Computed values

OFR2 run on CaMgNiGa₂ in P4/mmm, #123, under an applied pressure of 6 GPa finished: cell volume per atom = 18.0 Å³/atom
HSE06 run on Cu3NiAl6 in Amm2 (remark: doubtful: it includes the strain energy of another functional's geometry) finished: formation energy = -0.20 eV per atom
r2SCAN run on V₄Pd₄AgAu₃ in C2, #5, (001) biaxial strain, ε = +0.5% finished: density of states within about 0.4 eV of the Fermi energy = 0.842 states/eV per atom, spin polarization ratio near the Fermi energy = 42.16 %, maximum atom-resolved spin moment = 1.732 Bohr magnetons
HSE06 run on Y₆Sc₂CN in P4/mmm, #123 (remark: doubtful: it includes the strain energy of another functional's geometry) finished: formation energy = -0.36 eV per atom
PBEsol run on LaAg₄In in Cmmm, #65 finished: cell volume per atom = 21.2 Å³/atom
rVV10 run on VSn₃SSe₇ in P3m1, #156 finished: formation energy = -0.36 eV per atom
HSE06 run on Ti₂Si₅C₇ in R3m, #160, (0001) biaxial strain, ε = -2.25% finished: computed E_gap = 1.50 eV
PBEsol run on CsLaTe₂ in P6₃/mmc, #194 finished: crystallographic density D_x = 5.261 g/cm3, mean nearest-neighbor separation = 3.356 angstrom, length of lattice vector a = 4.684 angstrom, c-axis length = 17.51 angstrom, ⟨d_NN⟩ (La site, 6-fold coordination) = 3.215 angstrom
PBEsol run on CrMoO₆ in P4/mmm, #123, under an applied pressure of 5 GPa finished: density of states within about 0.2 eV of the Fermi energy = 0.471 states/eV per atom
HSE06 run on Ga₄B₃As₇ in R3m, #160, (0001) biaxial strain, ε = +1% finished: lattice strain perpendicular to the (0001) planes = -0.356 %
v2-sregTM run on YIn₄ in P2₁/m, #11 finished: density of states within about 0.2 eV of the Fermi energy = 0.405 states/eV per atom
r2SCAN run on CoPdO₃ in R3c, #161, R3 chemical order, 100% hetero-pairs finished: cell volume per atom = 9.9 Å³/atom
GFN1-xTB (tight binding) run on 2H-WS₂ in P6₃/mmc, #194, under +3.6% shear between [1-100] and [0001] finished: computed minimum direct energy gap = 2.149 eV [observed: unstrained WS2 (P63/mmc): smallest direct gap = 2.0 eV (300 K, A exciton transition energy, exciton binding not added)]
r2SCAN run on Ta2Co7 in C2/m (remark: doubtful) finished: mean nearest-neighbor separation = 2.340 angstrom, length of lattice vector a = 4.435 angstrom, cell length b = 8.247 angstrom, c-axis length = 6.347 angstrom, β (conventional cell) = 110.4 deg, ⟨d_NN⟩ (Ta site, 16-fold coordination) = 2.809 angstrom
PBEsol run on TiAg₂Al in P4/mmm, #123 finished: formation energy = -0.06 eV per atom
r2SCAN run on CuMnO₂ in P-1, #2, (001) biaxial strain, ε = +2% finished: length of lattice vector a = 2.936 angstrom, cell length b = 3.193 angstrom, c-axis length = 5.836 angstrom, crystallographic density D_x = 5.288 g/cm3, mean nearest-neighbor separation = 1.855 angstrom, shortest Mn–X distance (X in the first shell) = 1.937 angstrom [observed: CuMnO2 (triclinic distorted delafossite, C-1 setting, P-1): a = 5.575, b = 2.88, c = 5.893 Å (2 K, neutron powder diffraction, on the paper's own axes); unstrained CuMnO2 (crednerite, C2/m): density = 5.49 g/cm³ (calculated from cell)]
HSE06 run on RbKCl₂F₁₂ in R-3, #148 finished: computed E_gap = 4.66 eV
HSE06 run on CsScMnI₆ in P312, #149 finished: maximum atom-resolved spin moment = 4.550 Bohr magnetons
SevenNet-0 (machine-learned potential) run on Cs₂NbVS₄ in P-6m2, #187 finished: K_0 = 56 GPa
rev-vdW-DF2 run on W2V2Se3Te5 in P3m1 finished: density of states within about 0.4 eV of the Fermi energy = 0.367 states/eV per atom, spin polarization ratio near the Fermi energy = -19.10 %, maximum atom-resolved spin moment = 0.815 Bohr magnetons
GAM run on LaSi₃ in Pm-3m, #221 finished: cell volume per atom = 16.3 Å³/atom
PBEsol run on TiSSe in I2₁2₁2₁, #24, uniaxial strain ε = +2% along [010] finished: cell volume per atom = 25.9 Å³/atom
CHGNet 0.3.0 (machine-learned potential) run on ZnZrF6 in R-3 finished: cell volume per atom = 16.8 Å³/atom
PBEsol run on AuAlTi2O6 in P4/mmm (remark: without LO-TO splitting) finished: highest-frequency Γ mode without LO–TO splitting = 893 cm^-1